Computed values

Q: What does HSE06 give for ordered Hf0.5Ti0.5O2 (Pmn21)?
A: The calculated band gap is 4.05 eV.
As measured, Hf0.5Ti0.5O2 (orthorhombic, Pbcn) has an optical gap of 3.42 eV (film, as deposited, indirect allowed transition, XPS Hf:Ti 0.48:0.52, optical absorption).

Task: estimate the WC result for SnSiO4 (Pmmm).
Answer: calculated band gap 1.96 eV

Task: estimate the r2SCAN result for MgGe2Zn4O7 (R3m).
Answer: calculated band gap 0.59 eV

Q: What does PBEsol give for La3S4Sc (Cmmm)?
A: The calculated band gap is 0.00 eV.

Q: What does HSE06 give for O6Sc2Sr3 (I4/mmm)?
A: The calculated band gap is 4.05 eV.

Task: estimate the r2SCANh result for MnTe (Cmc21).
Answer: calculated band gap 2.94 eV
When MnTe (NiAs type, P63/mmc) is measured, the band gap is 1.3 eV (bulk crystal).

Q: What does HSE06 give for Cu4IrNi (P4/mmm)?
A: The calculated band gap is 0.00 eV.

Task: estimate the rMS-RPBEl result for CaRh2SiZn (I4mm) (at 5 GPa).
Answer: calculated band gap 0.00 eV

Q: What does MN15 give for HgNa2Se2 (I4/mmm) (-1.6% biaxial strain in the (001) plane)?
A: The calculated band gap is 3.17 eV.

Q: What does B3LYP give for chalcopyrite P2SnZn?
A: The calculated band gap is 1.65 eV.
Measurements on it find a band gap of 1.68 eV.

Q: What does DD-RSH-CAM give for CrF6 (R-3) (at 2 GPa)?
A: The calculated band gap is 5.24 eV.

Task: estimate the HSE06+D3(BJ) result for AsGe (C2/m).
Answer: calculated band gap 0.00 eV
As measured, AsGe (monoclinic layered, C2/m) has a band gap of 0.8 eV (single crystal, 77 K, scanning tunnelling spectroscopy).

Q: What does WC give for ScSbO4 (Cmmm) (-1% biaxial strain in the (010) plane)?
A: The calculated band gap is 1.86 eV.

Q: What does PBEsol+DMFT give for FePtRe (P3m1) (remark: not the ground state)?
A: The calculated band gap is 0.00 eV.

Task: estimate the GW (G0W0@HSE06) result for ordered Sn0.25Si0.75 (R3m).
Answer: calculated band gap 0.79 eV

Task: estimate the AM05 result for S3Te4Zn7 (Imm2) (+4.5% shear strain between [001] and [100]).
Answer: calculated band gap 0.59 eV

Task: estimate the HSE12s result for ordered In0.8Ga0.2As (Imm2) (-2% uniaxial strain along [100]).
Answer: calculated band gap 0.52 eV
As measured, In0.8Ga0.2As (alloy, zinc blende, F-43m) has a band gap of 0.56 eV (film, 77 K, photoluminescence).

Task: estimate the r2SCAN result for AgAuLaPd (Pmmm) (on the lattice of LaRhPdAu).
Answer: calculated band gap 0.00 eV

Task: estimate the PBEsol result for TaTiSi2 (Pmn21).
Answer: calculated band gap 0.00 eV

Task: estimate the HSE06 result for HfVW (P3m1) (on the lattice of TiVW).
Answer: calculated band gap 0.00 eV

Task: estimate the vdW-DF-cx result for B2Cr (R-3m).
Answer: calculated band gap 0.00 eV
Measurements on B2Cr (P6/mmm) find a band gap of 0 eV (a metal, no gap).

Task: estimate the HSE06 result for Ca4F2O3 (C2/m).
Answer: calculated band gap 5.65 eV

Task: estimate the RS-DDH result for zincblende CdTe (F-43m) (+3% uniaxial strain along [001], other dimensions held).
Answer: calculated band gap 1.13 eV
Experimentally, unstrained CdTe (F-43m) has a band gap of 1.5 eV (bulk).

Q: What does HSE06 give for Ga2Mg (P-62m)?
A: The calculated band gap is 0.00 eV.